wurtzite gallium(III) nitride(10-10) surface, 11.0 Å thick film by r2SCAN (remark: doubtful: it includes the strain energy of another functional's geometry) => surface energy γ 1.88 J m⁻²
TaNb2WO8 [Cmm2], (010) surface, 7.0 Å film by PBEsol => surface energy γ 1.16 J m⁻²
orthorhombic Al₂Cd(100) surface [Immm, No. 71], 7.2 Å thick film by PBEsol => surface energy γ 0.84 J m⁻²
PbAuY, film with its surfaces parallel to the (110) planes, thickness ~10 Å, Ir replacing the outermost Au atoms by optB86b-vdW => E_vac − EF 3.67 eV
orthorhombic Al₂In₂P₃As [Pmm2, No. 25] by r2SCAN => unit-cell edge length a 4.058 Å, unit-cell edge length b 8.093 Å, c 5.740 Å
Ta3MoO6 [R3] by WC => mean density of states in a window of roughly ±0.4 eV centred on EF 0.543 states/eV per atom
rhombohedral GaS (gallium(II) sulfide) [R-3m, No. 166], C_Ga defect, 7.14% C substitution by rev-vdW-DF2 (remark: doubtful: the moment doesn't fit the electron count, so bands are partly filled on this k-mesh) => total spin moment per cell 0.850 μ_B, max. atomic spin moment ms 0.132 μ_B
β-MoSi2 [P6222], Sn substituting for Mo, 1 in 9 by PBE (remark: doubtful: it includes the strain energy of another functional's geometry) => ΔE_sub 6.51 eV
monoclinic YNbO₄ (yttrium niobate) [P2/c, No. 13], Hᵢ⁰ defect, 24-site supercell by PBE0 => calculated largest gap near EF 3.764 eV, calculated E_LUMO − E_HOMO 1.746 eV, total spin moment per cell 1 μ_B, max. atomic spin moment ms 0.371 μ_B [measured: undoped YNbO4 (C2/c): band gap = 4.1 eV (powder, absorption edge and luminescence excitation)]
monoclinic Al₄PAs₃ [Cm, No. 8] by LDA (remark: doubtful) => electron effective mass 0.36 m_e
SrCdSbF [P4/nmm], (100) surface, 6.6 Å film by RPBE => valence band maximum below the vacuum level 2.82 eV
monoclinic In₃As₂Sb [Pm, No. 6] by PBE => unit-cell edge length a 7.775 Å, unit-cell edge length b 4.480 Å, c 10.96 Å
orthorhombic NbPSe(100) surface [Immm, No. 71], 5.1 Å thick film by PBEsol => mean NN distance 2.432 Å, slab thickness between the outermost nuclei 4.138 Å, shortest interatomic contact 2.193 Å
B2 nickel monoaluminide(110) surface [Pm-3m, No. 221], 8.1 Å thick film by optB86b-vdW => mean density of states in a window of roughly ±0.2 eV centred on EF 0.489 states/eV per atom
Sc3AlN4 [P4/mmm], neutral Sc vacancy (site 2 of 2), 32-atom cell by r2SCAN => calculated largest gap near EF 0.981 eV, calculated E_LUMO − E_HOMO 0.000 eV
Ta3WN4 [P-6m2], Bi substituting for W, 1 in 4 by WC (remark: doubtful: it includes the strain energy of another functional's geometry) => ΔE_sub 4.21 eV